Compound & Space group & Functional & Enthalpy of formation [eV per atom] & experimental value \\
\hline
Ge5Te3 & R-3m & r2SCAN+rVV10 & 0.04 & - \\
La2Mg2Te5 & P-4m2, tetragonal & r2SCAN+rVV10 & -1.47 & - \\
Ba3Fe3O6(AsO4) & P213 & r2SCAN+U & -2.20 & - \\
RuTe2 & Pa-3 & DFT (r2SCAN) & -0.39 & formation enthalpy = -121.1 kJ/mol (powder, 298.15 K, Knudsen effusion mass spectrometry at 860-1030 K) \\
Sc9O3N7 & Cm & DFT (r2SCAN) & -2.56 & - \\
CrNiC & P21/m & DFT (r2SCAN) & 0.12 & - \\
CsZnBi & Cmcm, orthorhombic & DFT (r2SCAN) & -0.28 & - \\
LaRuSiO5 & Pbam & DFT (r2SCAN) & -2.61 & - \\
TbZrVO6 & C2, monoclinic & DFT (r2SCAN) & -3.40 & - \\
Hf2TiN4 & Cmc2_1, orthorhombic & r2SCAN+rVV10 & -1.86 & - \\
Ti4MnNi3Pb2Sb2 & Cmm2, orthorhombic & DFT-PBEsol & -0.36 & - \\
PbTa4O11 & P2/c, monoclinic & r2SCANh & -2.91 & - \\